{"formula": "Ag3AsS4 (silver thioarsenate)", "sg": "No. 31", "xc": "r2SCAN", "computed energy band gap [eV]": 0.85}
{"formula": "SrCdZn2S4", "sg": "No. 121", "xc": "a fit to the RPA's screening (on r²SCAN's bands)", "inverse screening length [Å⁻¹]": 1.22}
{"formula": "Ru3Sn7", "sg": "No. 229", "lab value": "bulk modulus = 118.1 GPa (powder, synchrotron X-ray diffraction in a diamond anvil cell below 8 GPa)", "xc": "r2SCAN", "B0 [GPa]": 120}
{"formula": "fluorite CdF2", "sg": "Fm-3m", "xc": "r²SCAN+rVV10", "magnetic moment [μ_B/atom]": 0.00}
{"formula": "Cu4AuAl", "sg": "No. 12", "xc": "r2SCAN", "shear modulus G [GPa]": 45, "E-modulus [GPa]": 123}
{"formula": "MgBe2Se3", "sg": "Cmc21", "xc": "r2SCAN", "crystallographic density Dx [g/cm3]": 3.89, "energy relative to competing phases [meV atom⁻¹]": 34, "cohesive energy Ec [eV/atom]": 3.90}
{"formula": "HfTi2Sb", "sg": "No. 131", "xc": "r2SCAN", "heat of formation [eV/atom]": -0.35}
{"formula": "LaAgZnAs2", "sg": "No. 156", "xc": "r²SCAN+rVV10", "mean atomic volume [Å^3/atom]": 22.5}
{"formula": "Cu2ZnGeTe2S2", "sg": "No. 31", "xc": "r2SCAN", "heat of formation [eV/atom]": -0.37}
{"formula": "V6Mo5Fe", "sg": "No. 71", "xc": "r2SCAN", "crystallographic density Dx [g/cm3]": 8.33, "energy relative to competing phases [meV atom⁻¹]": 25, "cohesive energy Ec [eV/atom]": 5.17, "DOS at the Fermi level [per eV per atom]": 0.60}
{"formula": "Er2CTe", "sg": "No. 166", "case": "temperature: 300", "xc": "Boltzmann equation in r²SCAN+rVV10", "average frequency-normalised phonon linewidth at 300 K (Boltzmann transport, r2SCAN) [%]": 1.81, "fraction of the phonon thermal conductivity carried by interband tunneling at 300 K (r2SCAN BTE) [%]": 1.32}
{"formula": "LaYIn6", "sg": "No. 123", "xc": "PBEsol", "line resistivity at 8 nm linewidth and 300 K (square cross-section) [uOhm cm]": 30.7}
{"formula": "ordered Hf2In2.5Al0.5", "sg": "No. 83", "case": "(1 3 0)-oriented surface", "xc": "r2SCAN", "vacuum work function [eV]": 4.07}
{"formula": "Mg5In2", "sg": "Ibam", "xc": "linear response in r²SCAN", "λep": 0.38}
{"formula": "Ba5Y8Mn4O21", "sg": "I4/m", "case": "(321) surface", "xc": "r²SCAN+U", "surface energy per unit area [J m-2]": 1.19}
{"formula": "huntite-type gadolinium chromium borate", "case": "(31-42)-oriented surface", "xc": "r²SCAN+U", "remark": "may be polar", "surface energy per unit area [J m-2]": 1.61}